Na2 O4 Os1 in P-62m, no. 189, (0001)-plane biaxial strain: -1.2% by DFT-PBE -> a 9.580 angstrom, lattice parameter c 3.211 angstrom, ρ_calc 5.861 g cm⁻³, mean nearest-neighbour distance 2.038 angstrom, minimum first-shell distance around Na 2.275 angstrom, longest Na bond length in the first coordination shell 2.798 angstrom; vs expt.: unstrained Na2 O4 Os1 (hexagonal, P-62m): a = 9.613, c = 3.157 Å (powder, 300 K, synchrotron XRD)
AgVO2F2 in P21/m by PBE+U -> a 6.892 angstrom, b-axis length 3.596 angstrom, lattice parameter c 7.245 angstrom, conventional unit-cell parameter β 110.3 °